| crystal | space group | system | expt. | theory | remark | result |
|---|---|---|---|---|---|---|
| tetragonal O2SbZr2 | I4/mmm, No. 139 | - | - | DFT-r2SCAN | - | heat of formation -2.5 eV per atom |
| (110)-oriented orthorhombic K2MnSe2 surface | Ibam, No. 72 | - | - | DFT-r2SCAN | - | surface energy γ 0.3 J m-2 |
| tetragonal Ga4GeSb2Se | I-42m, No. 121 | temperature: 300 | - | Boltzmann equation in PBEsol | without scattering by electrons | average lattice thermal conductivity at 300 K from the Boltzmann transport equation (PBEsol) 9.05 W/(m K); lattice thermal conductivity along the least conductive direction at 300 K (BTE, PBEsol) 8.29 W/(m K); PBEsol-BTE phonon thermal conductivity anisotropy factor (maximum/minimum) at T = 300 K 1.14 |
| forsterite (Mg2SiO4) | Pnma | - | highest zone-centre phonon 987 cm⁻¹ (single crystal, infrared reflectivity) | r2SCANh | without LO-TO splitting | highest optical phonon frequency at Γ 998 cm⁻¹ |
| BaLaGa3O7 | Cmm2 | - | - | r2SCAN with the gap of HSE06, with independent particles | - | largest principal refractive index in the long-wavelength limit 1.83; WDD single-effective-oscillator energy E_o 10.5 eV |
| Cs6HfS4 | P63mc | - | - | r2SCAN+rVV10 | - | calculated energy band gap 0.0 eV |
| tetragonal Li2SiTe4Zn | I-42m, No. 121 | - | - | r2SCAN+rVV10, averaged at 300 K | - | ⟨m_h*⟩ 0.92 m₀ |
| monoclinic Te7Y5 | C2/m, No. 12 | - | - | r2SCAN+rVV10, with independent particles | - | film k at 193 nm 2.00; film refractive index at 193 nm 1.70; film thickness required to reach an optical density of 3 at 193 nm 54 nm |
| orthorhombic Ge2N3Na | Cmc2_1, No. 36 | - | - | an optimally tuned hybrid (PBE-based, with a spin-orbit correction) | - | calculated difference between the minimum direct gap and the fundamental gap with the optimally tuned hybrid functional 0.12 eV |
| orthorhombic BiSbSe3 | Pnma, No. 62 | - | - | r2SCAN+D3 | - | hot-electron scattering time for polar LO-phonon emission 17.0 fs; hot-electron energy loss rate due to polar optical phonons 0.577 eV/ps; m_e* (hot electrons) 0.453 m₀; Pekar factor 1/ε_∞ − 1/ε_0 for hot-carrier cooling 0.0504 |
| rhombohedral CaHfN2 | R-3m, No. 166 | - | - | phonons at Γ and the response to a field (r2SCAN) | - | static dielectric constant used in AMSET 62.9; effective polar optical phonon energy ħω_po 72 meV |
| triclinic Li4Ni3O16Sb2Ti3 | P1, No. 1 | - | - | r2SCAN+U | - | heat of formation -2.3 eV per atom |